Computed values

Sc4Te (space group P-421c); PET-OMat-S (machine-learned potential); bulk modulus B: 56 GPa
GeNi4Si3 (space group R3), +3% biaxial strain in the (10-10) plane; LDA (VWN); mean density of states in a window of roughly ±0.2 eV centred on E_F: 0.398 states/eV per atom
Ag7Li (space group Fm-3m), +1.6% uniaxial strain along [110], other dimensions held; PET-OMAD-S (machine-learned potential); E_strained − E_unstrained: 1.911 meV per atom; axial stress under uniaxial loading (tensile positive): 2.271 GPa
InPS4 (space group I-4), +0.75% biaxial strain in the (100) plane; r²SCAN; static relative permittivity: 8
α-B (space group R-3m), +2.4% shear strain between [1-100] and [0001]; PBEsol (remark: doubtful); m_e*: 0.70 m_e [experimental value: unstrained B (β-rhombohedral, R-3m): electron mass 4.5 m_e]
Se2Zr (space group Pca21); LDA (remark: doubtful: it includes the strain energy of another functional's geometry); ΔE (vs. P21/c phase): 35.38 meV per atom
HfMoTe4 (space group P-6m2); rev-vdW-DF2; mean density of states in a window of roughly ±0.2 eV centred on E_F: 0.302 states/eV per atom
N5Nb2Zr3 (space group R-3m); PBE; formation energy: -1.4 eV atom⁻¹
rhombohedral BaO3Ti; LDA; calculated minimum direct energy gap: 3.009 eV [experimental value: BaO3Ti (tetragonal, P4mm): smallest direct gap 3.05 eV (single crystal, 298 K, from k^2 extrapolation, optical absorption edge)]
Cd8S3Te5 (space group P3m1), -1% uniaxial strain along [0001]; Stillinger-Weber (force field); E_strained − E_unstrained: 0.699 meV per atom; axial stress under uniaxial loading (tensile positive): -0.735 GPa
Cu6STe5 (space group Pmm2); PBE+D3(BJ); V/N: 20 Å3/atom
body-centered tetragonal Pa; PET-OMat-S (machine-learned potential); V/N: 25 Å3/atom [experimental value: volume 24.94 Å³/atom (diffraction)]
Ag6MgP4 (space group P-6m2); PBEsol; formation energy: 0.1 eV atom⁻¹
Sr2PdO3 (space group Immm), +1% uniaxial strain along [001]; PET-OMat-S+D3(BJ) (machine-learned potential); E_strained − E_unstrained: 1.061 meV per atom; axial stress under uniaxial loading (tensile positive): 2.212 GPa
Bi2Te3-type In2Te3 (space group R-3m); PBE+D3(BJ); elastic tensor component C33: 55.80 GPa; elastic tensor component C44: 13.48 GPa; Hill-averaged Poisson ratio: 0.325
HfO6Sr2Zr (space group Fm-3m); MACE-MPA-0 (machine-learned potential); V/N: 14 Å3/atom